We ran TPSS on a 2D sheet of ScGe$_{2}$SbS$_{5}$ (under an in-plane biaxial strain of -2%) (remark: doubtful) and found that its conduction band minimum below the vacuum level is 5.60 eV.
When NbV2O6 in P-3m1 is calculated with r2SCAN+D3(BJ)-ATM (remark: doubtful: it includes the strain energy of another functional's geometry), the formation energy per atom is -2.54 eV per atom.
When Ag5CuGe2 in Pmm2 is calculated with r2SCAN, the density of states within about 0.2 eV of the Fermi energy is 0.260 states/eV per atom.
When TaMnB$_{4}$ in #160 (under biaxial strain of -2% in the (0001) plane) is calculated with PBEsol, the length of lattice vector a is 2.935 Å, the lattice parameter c is 20.29 Å, the volumetric mass density is 9.183 g cm⁻³, the mean nearest-neighbor separation is 1.886 Å, the shortest bond length from B to its first coordination sphere is 1.695 Å and the first-shell B bond distance (max.) is 2.033 Å.
We ran PBE on Al4As3Sb in Cm (remark: doubtful: it includes the strain energy of another functional's geometry) and found that its formation energy per atom is -0.37 eV per atom.
When CuAlTi$_{2}$O$_{6}$ in #146 (under biaxial strain of +2.4% in the (0001) plane) is calculated with r2SCAN, the softest optical mode frequency at q = 0 (negative if unstable) is 77.72 cm-1.
We ran SevenNet-l3i5 (machine-learned potential) on AuInTe$_{2}$ in #187 (at a pressure of 2 GPa) and found that its cell volume per atom is 34.2 A^3/atom.
We ran PBEsol on Fe$_{4}$N in #221 and found that its cell volume per atom is 10.1 A^3/atom. Experimentally, Fe4N (P-43m) has a volume of 10.89 Å³/atom (diffraction).
We ran SevenNet-l3i5 (machine-learned potential) on Mn$_{3}$Fe$_{9}$Co$_{4}$ in #47 (remark: without LO-TO splitting) and found that its highest Γ-point phonon frequency is 309 cm-1.
When ordered RbTa$_{0.5}$Nb$_{0.5}$O$_{3}$ in #25 is calculated with SevenNet-l3i5 (machine-learned potential), the softest optical mode frequency at q = 0 (negative if unstable) is 69.24 cm-1.
When AgAu$_{2}$ in #71 ((001) biaxial strain, ε$_{∥}$ = -4.5%, ε$_{⊥}$ = 0) is calculated with PET-OMat-S (machine-learned potential), the softest optical mode frequency at q = 0 (negative if unstable) is 81.72 cm-1.
We ran r2SCAN on Au3Zn in Pm-3m and found that its density of states within about 0.2 eV of the Fermi energy is 0.301 states/eV per atom and its Fermi velocity averaged over the Fermi surface is 10.47 10⁵ m/s.
When GaN is calculated with PBEsol0, the computed band-gap energy is 3.41 eV. When it is measured, the band gap is 3.4 eV (hexagonal).
We ran r2SCAN on ordered Sr$_{0.5}$Ca$_{0.5}$TiO$_{3}$ in #38 and found that its volumetric mass density is 4.505 g cm⁻³, its length of lattice vector a is 7.735 Å, its b-axis lattice constant is 5.496 Å and its lattice parameter c is 5.540 Å.
When CoAu$_{2}$Cu in #12 is calculated with RPBE, the net magnetic moment μ is 0.46 Bohr magnetons per atom.
When zinc-blende Si$_{0.5}$Ge$_{0.5}$ (under biaxial strain of +2.4% in the (110) plane) is calculated with PET-OMAD-S (machine-learned potential), the cell volume per atom is 22.0 A^3/atom.
When TaMo2Cu2Al6 in Cm (+1.6% biaxial strain in the (001) plane) is calculated with BLYP, the density of states within about 0.4 eV of the Fermi energy is 0.467 states/eV per atom.
We ran GLLB-SC on Pb2MgMoO6 in I4/m (-2% biaxial strain in the (001) plane) and found that its computed band-gap energy is 2.50 eV.
We ran r2SCAN+rVV10 on In3GaSe3S in P3m1 and found that its softest optical mode frequency at q = 0 (negative if unstable) is 18.68 cm-1.
We ran PBEsol on ordered Cd$_{0.5}$Hg$_{0.5}$S$_{0.75}$Se$_{0.25}$ in #156 and found that its length of lattice vector a is 4.192 Å, its lattice parameter c is 13.68 Å, its volumetric mass density is 6.393 g cm⁻³ and its mean nearest-neighbor separation is 2.552 Å.
When NbWO$_{5}$ in #107 is calculated with r2SCAN, the volumetric mass density is 4.604 g cm⁻³, the mean nearest-neighbor separation is 1.874 Å, the length of lattice vector a is 5.251 Å, the lattice parameter c is 9.331 Å and the average of the 5 shortest interatomic distances from the Nb site is 1.934 Å.
When ordered Ta$_{0.75}$Nb$_{0.25}$C in #25 (uniaxial strain ∥ [001]: +1%) is calculated with PBE, the computed band-gap energy is 0.00 eV.
When B19 TiPd in #51 is calculated with PBE, the length of lattice vector a is 4.587 Å, the b-axis lattice constant is 2.799 Å, the lattice parameter c is 4.896 Å, the volumetric mass density is 8.151 g cm⁻³, the mean nearest-neighbor separation is 2.740 Å and the shortest bond length from Pd to its first coordination sphere is 2.740 Å. In the lab, TiPd (Pmma) shows a = 4.56 Å (powder, X-ray diffraction, on the paper's own axes).
When NiMn in #123 (in the unit cell of PtMn) is calculated with PBE (remark: doubtful: the run may have ended in a false, metastable or unconverged electronic or spin state), the density of states within about 0.4 eV of the Fermi energy is 0.793 states/eV per atom and the maximum local spin moment is 4.234 μ_B.